With PBE, we obtain for HfNbGe2Si2 (space group C2) a volume per atom of 16 Å3/atom.
Calculations on orthorhombic In3BiSe2Te4 (space group Imm2) with PET-OMAD-S (machine-learned potential) yield a ΔHf of -0.2 eV per atom.
Calculations on SiSn (space group I-4m2) with PBEsol yield an average DOS within approximately ±0.2 eV of the Fermi level of 0.390 states/eV per atom and an average vF of 12.69 10⁵ m/s.
With AM05, we obtain for hexagonal Cd2MgTe3 (space group P63mc) a theoretical lowest direct bandgap of 1.185 eV.
With PBE, we obtain for cubic ZnGd3C (space group Pm-3m) an average DOS within approximately ±0.2 eV of the Fermi level of 0.723 states/eV per atom, a DOS spin polarization near EF of -23.97 % and a highest spin magnetic moment among all atomic sites of 6.908 μ_B.
Calculations on tetragonal Zr2SnCGe2 (space group I-4m2) (-4.5% (001) biaxial strain) with r2SCAN yield a strain along the (001) plane normal of 6.959 %.
With MACE-MPA-0 (machine-learned potential), we obtain for rhombohedral ordered Ga0.2Al0.8As0.8Sb0.2 (space group R3m) a lowest zone-center optical phonon frequency (negative if imaginary) of 40.45 1/cm.
Calculations on tetragonal Au4LaRbO8 (space group I-4) (-3.6% (001) biaxial strain) with PBEsol yield an E_strained − E_unstrained of 18.16 meV per atom and an average of the two in-plane principal stresses (tension taken as positive) of -5.574 GPa.
With r2SCAN+D3(BJ), we obtain for NbOCl3 (space group P42/mnm) (-3.6% biaxial strain in the (001) plane) a strain along the (001) plane normal of 0.329 %.
With r2SCAN, we obtain for SnGeS3Se (space group Ima2) (+1.5% biaxial strain in the (001) plane) a volume per atom of 23 Å3/atom.
With PET-OMat-S (machine-learned potential), we obtain for orthorhombic PVO4 (space group Cmmm) (+1.2% (001) biaxial strain) a volume per atom of 9 Å3/atom. Experiment gives unstrained PVO4 (Cmcm) a volume of 10.65 Å³/atom (diffraction).
With HSE06, we obtain for rhombohedral AlNaNBr (space group R3m) a theoretical lowest direct bandgap of 0.343 eV.
Calculations on trigonal WTiS3Se (space group P3m1) (+0.75% (0001) biaxial strain) with LDA yield a theoretical VBM–CBM gap of 0.0 eV.
Calculations on Al2Ti5C3 MAX phase (under biaxial strain of +3% in the (0001) plane, other dimensions fixed) with LDA yield a mean nearest-neighbour distance of 2.261 Å, a minimum first-shell distance around C of 2.074 Å and a d_max from C to its first coordination shell of 2.201 Å.
With PBEsol, we obtain for rhombohedral NbTaLiAgO6 (space group R3) (-1% [0001] uniaxial strain) a theoretical lowest direct bandgap of 2.231 eV.
Calculations on VReIr6 (space group P-6m2) with PET-OMat-S (machine-learned potential) yield a lowest zone-center optical phonon frequency (negative if imaginary) of 86.07 1/cm.